DFT results

[SevenNet-0+D3(BJ) (machine-learned potential)] monoclinic K₂Al₂Se₃Te in #5 (remark: without LO-TO splitting): maximum zone-center phonon frequency (no LO-TO splitting) = 383 cm^-1
[HSE06] hexagonal Ta₄AuC₂As in #187: DOS near E_F (about ±0.2 eV) = 0.246 states/eV per atom
[SOGGA] cubic CaMgAgLa in #216: DOS near E_F (about ±0.2 eV) = 0.761 states/eV per atom, average electron speed at the Fermi level = 3.487 10⁵ m/s
[BLYP] trigonal Hf₃ZrSn₂C₂ in #156: formation energy from the elements = -0.74 eV/atom
[PET-MAD-S 1.6 (machine-learned potential)] trigonal SrBi₂O₆ in #162, +1.5% equibiaxial strain in (101̄0): frequency of the lowest Γ-point optical mode (negative values denote imaginary frequencies) = 92.47 cm^-1
[r2SCAN] Y2CuZnP2O2 in P-4m2, on the lattice of Y2CuZnAs2O2: frequency of the lowest Γ-point optical mode (negative values denote imaginary frequencies) = 34.59 cm^-1
[PBEsol+D3(BJ)] Ag2CaPbCl6 in R3: mean clamped-ion dielectric constant = 3.914, orientationally averaged refractive index in the long-wavelength limit = 1.978, signed birefringence (n_ε − n_ω) = -0.021
[r2SCAN] wurtzite zinc monoxide in #186, -2.25% equibiaxial strain in (101̄0): lattice parameter c = 5.094 Å, density = 5.835 g cm⁻³, mean nearest-neighbor separation = 1.958 Å, shortest bond length from Zn to its first coordination sphere = 1.958 Å, distance from Zn to its farthest first-shell neighbor = 1.969 Å, strain along the (101̄0) plane normal = 2.628 % [observed: unstrained ZnO (hexagonal, P63mc): density 5606 kg/m³ (293 K); unstrained ZnO (wurtzite, P63mc): a = 3.25, c = 5.206 Å (powder, biosynthesised at pH 12, crystallite size about 15 nm, X-ray diffraction)]
[PBEsol] cubic PtSi₂ in #225: DOS near E_F (about ±0.4 eV) = 0.314 states/eV per atom, max. Γ phonon freq. (computed cell) = 411.0 cm^-1
[PBEsol] orthorhombic Ga₃AlPAs₃ in #38, +1.5% equibiaxial strain in (001): frequency of the lowest Γ-point optical mode (negative values denote imaginary frequencies) = 60.68 cm^-1
[PBEsol] tetragonal ZrTa₂W₃ in #123: single-crystal elastic constant C33 = 313.0 GPa, single-crystal elastic constant C44 = 59.75 GPa, direction-averaged Drude plasma frequency = 7.027 eV, ab-plane unscreened plasma frequency = 7.718 eV, c-axis unscreened plasma energy = 5.383 eV, direction-averaged resistivity scaling figure of merit (ρ_0λ) = 6.161 10⁻¹⁶ Ω m²
[r2SCAN] Y3GaO6 in R3: transverse elastic wave velocity in the polycrystal = 3.443 km s⁻¹, Debye temperature (elastic) = 486.6 K
[HSE06] orthorhombic Sc₃Se₂S in #71, -1% strain applied along the [001] axis (remark: without LO-TO splitting): maximum zone-center phonon frequency (no LO-TO splitting) = 383 cm^-1
[PBEsol] tetragonal lithium gallium disulfide (LiGaS₂) in #122, lattice fixed to that of LiAlS₂: calculated lowest direct band-gap energy E_dir = 3.022 eV [observed: unstrained LiGaS2 (orthorhombic Pna21): band gap 4.15 eV (single crystal, optical absorption)]
[TM] Hg2SnPbAs4 in I-42m: formation energy from the elements = 0.14 eV/atom
[HSE06+BSE] tetragonal lanthanum orthovanadate in #141 (remark: doubtful): binding energy E_bind of the lowest momentum-direct exciton = 1.085 eV, optical gap (lowest bright exciton) = 3.881 eV, n_BSE(589 nm) = 2.094